Computed values

Formula  Space group  System  Theory  Remark  Result  experiment
monoclinic ZrO₂  -  (Al_Zr–Ca_Zr) defect complex  PBE0  the host may rearrange around Al_Zr–Ca_Zr(0); the host may rearrange around Al_Zr–Ca_Zr(-1)  acceptor level (0/-) above E_v 1.23 eV  -
tetragonal NH₄K₅Zn₄Sn₅S₁₇  I-4m2  (100) surface plane, S-terminated, with 2 K, Sn and ZnS₅ beneath, from the bulk band edges  r²SCAN+rVV10  -  conduction band minimum below the vacuum level 3.19 eV  -
Zn2SnSiN4  Pmn21  N vacancy, site 2a at 0 0.68 0.33  r²SCAN with HSE06 band edges  -  N_unpaired (q = +2) 1; N_unpaired (q = +1) 0.00  -
cubic yttrium aluminum nitride Y₃AlN  Pm-3m  (111) surface plane, N-terminated, with Y₃Al beneath and, on the other side, Y₃Al-terminated, with N beneath  r2SCAN  -  mean specific surface energy 1.59 J/m²; mean tensile surface stress τ (in-plane average) 0.2 N/m  -
trigonal Ge₂Sb₂Te₅  -  (10-10) surface plane, terminated by Te (out of SbTe₂), with SbTe (out of SbTe₂) and Ge₂Te beneath  r²SCAN+rVV10  -  work function 4.72 eV  Ge2Sb2Te5 (metastable rock salt, Fm-3m): work function 5.1 eV (film, (111) face, laser photoemission)
cubic strontium titanium oxide Sr₆TiO₈  Fm-3m  La_Sr center  r²SCAN with HSE06 band edges  further charges may be stable; Its formation energy is below zero at every Fermi level, so either the crystal takes up this defect in bulk, or a competing phase that would limit it isn't listed  N_unpaired (q = +1) 0.00; N_unpaired (q = 0) 1  -
cubic titanium nickel aluminum oxide Ti₃NiAl₂O  Fd-3m  neutral Vac_Ni center, under nickel-rich conditions  r2SCAN  -  formation energy before geometry optimization 3.13 eV; total magnetic moment change ΔM 0.0 μ_B  -
grossite (CaAl₄O₇)  -  Gd_Ca center  HSE06  4f levels left out  donor level (+/0) above E_v 5.73 eV; donor level (+/0) below E_c 0.09 eV  -
tetragonal ordered ZnSn₀.₅Si₀.₅As₂  I-4  Al_Si center  HSE06  -  acceptor level (0/-) above E_v 0.02 eV; acceptor level (0/-) below E_c 1.34 eV  -
C8H6Cl2O4  Pnma  self-trapped electron  r²SCAN+rVV10  the carrier may be free  trapping energy 0.14 eV; level position below the CBM 0.48 eV; distortion energy E_dist 0.34 eV  -
orthorhombic Na₃VOS₃  Cmc2₁  (010) surface plane, Na₃S₃-terminated, with VO beneath, from the bulk band edges  HSE06  -  VBM depth below vacuum 5.96 eV  -
orthorhombic magnesium niobium oxide MgNb₂O₄  Pbcm  (010) surface plane, terminated by half a layer of Mg, with 2 O beneath, from the bulk band edges  HSE06  -  VBM depth below vacuum 2.87 eV  -
orthorhombic calcium tin arsenide Ca₅Sn₂As₆  Pbam  C_As center, Wyckoff site 4g, x = 0.13, y = 0.8, z = 0  r²SCAN+rVV10 with HSE06 band edges  -  acceptor level (0/-) above E_v 0.01 eV; acceptor level (0/-) below E_c 0.79 eV  -
monoclinic sodium erbium chloride NaErCl₄  P2/c  (010) surface plane, terminated by 2 Cl, with Na beneath  r²SCAN+rVV10  -  change in distance of the outermost Cl atoms from the slab midplane on relaxation 0.03 Å  -
h-BN  P6₃/mmc  B–N antisite pair, charge: 0  r²SCAN+rVV10  -  swap energy ΔE_swap for two nearby atoms 8.06 eV  -
tetragonal K₃(SeO₄)F  I4/mcm  S_O center, at the allowed chemical potentials that minimize its formation energy  r²SCAN with HSE06 band edges  further charges may be stable  defect formation energy at the valence band maximum (q = +2) 2.84 eV; defect formation energy at the valence band maximum (q = +1) 3.96 eV; defect formation energy at the valence band maximum (q = 0) 5.17 eV  -
monoclinic InVO4  C2/m  (110) surface, ending in O over O and In  r2SCAN  -  surface formation energy 0.46 J/m²  -
Cu₂ZnSn₀.₈₇₅Ge₀.₁₂₅S₄  Pmn2₁  randomly substituted solid solution  r2SCAN  -  formation enthalpy -0.56 eV/atom  -
triclinic Ga₂₇As₂₆N  P1  self-trapped electron polaron  r2SCAN  no self-trapped carrier was found  trapping energy 0.00 eV  -
monoclinic ordered Hf₀.₅Zr₀.₅O₂  Pc  (Si_Hf–Vac_Zr) defect complex, alloy in an ordered configuration  HSE06  Si_Hf–v_Zr(0) can rearrange into a lower defect; the host may rearrange around Si_Hf–v_Zr(0); Si_Hf–v_Zr can rearrange into a lower defect; shallow levels aren't counted  most positive stable net charge 0 e  -
tetragonal Fe-Ni compound FeNi₈  I4/mmm  dilute La impurity  r2SCAN  it replaces Fe; with a chemical potential of -0.54 eV for the replaced atom  dissolution energy from the elemental solute 2.02 eV  -
Hg2Cd2ZnTe5  I-4m2  (1110) surface, ending in Hg2Cd2ZnTe5 over Hg2Cd2ZnTe5, from the bulk band edges  r²SCAN+rVV10  -  conduction band minimum below the vacuum level 4.74 eV  -
monoclinic KHCO₃  P2₁/c  -  r²SCAN+rVV10  -  E_exf per unit area 50.2 meV/Å^2; exfoliation energy per atom 84 meV per atom; exfoliation energy without layer relaxation 65.2 meV/Å^2; monolayer ionization potential 5.99 eV; electron affinity of the monolayer 0.64 eV  -
garnet-type Ca₃Zn₃Te₂O₁₂  -  Sb_Te center  r²SCAN with HSE06 band edges  further charges may be stable  PL band width W(300 K) for electron capture by the 0 state 0.62 eV  -